[PBEsol] rhombohedral Y2NP (space group R-3m), lanthanum atom occupying an yttrium lattice site (LaY), 1 out of 14: lattice parameter along the a axis = 3.675 Å, cell length c = 18.59 Å, ⟨dNN⟩ (dopant site, 6-fold coordination) = 2.706 Å, ΔV/V (per-atom volumes) = 1.706 %
[PBE] α′-Ga2S3 (space group Cc): atomic volume = 23 Å^3/atom; vs experimental value: volume = 21.34 Å³/atom (294 K, diffraction)
[PBE+D3(BJ)] rhombohedral Bi2Te2Se (space group R-3m): E_f = -0.3 eV/atom; vs experimental value: formation enthalpy = -102 kJ/mol (at 298 K, by electromotive force measurements)
[PBEsol] trigonal In2GaAs3 (space group P3m1), (11-20) surface, film thickness 6.3 Å: E_vac − E_VBM = 5.0 eV
[PW91] orthorhombic BaSi6 (space group Cmcm): DOS near EF (about ±0.4 eV) = 0.315 states/eV per atom
[PBE0@PBE] AlCl3 (space group C2/m), sheet, 1 layer: calculated lowest direct band-gap energy E_dir = 7.881 eV
[PBEsol] rhombohedral CdNiO2 (space group R-3m), neutral oxygen interstitial (O_i), 32-atom supercell: total magnetic moment per cell = 0.094 μ_B, largest atomic spin magnetic moment = 1.458 μ_B
[LDA] tetragonal YTeF (space group P4/nmm), (100) surface, film thickness 10.1 Å: electron affinity χ = 3.7 eV
[MACE-MPA-0 (machine-learned potential)] trigonal TaSiC2 (space group P3m1), neutral vacancy on the carbon sublattice (VC) (next to 4 Ta), relative to the pure elements, supercell of 32 atoms: E_f = 0.7 eV
[LDA] MoS2, neutral vacancy on the sulfur sublattice (VS) in a sheet, with +1.5% equibiaxial in-plane strain applied to a 36-atom cell: electron affinity χ = 5.0 eV
[r²SCAN] monoclinic TaWSi4 (space group C2/m), (100) surface, film thickness 12.0 Å (remark: doubtful: it includes the strain energy of another functional's geometry): surface energy = 2.3 J/m²
[PBE+D3] cinnabar (HgS) (space group P3221), Zn substituting for Hg, 1 in 12: calculated largest Eg near the Fermi energy = 1.109 eV, calculated E_gap (HOMO-LUMO) = 1.109 eV; vs experimental value: undoped HgS (red HgS, P3121): band gap = 2.1 eV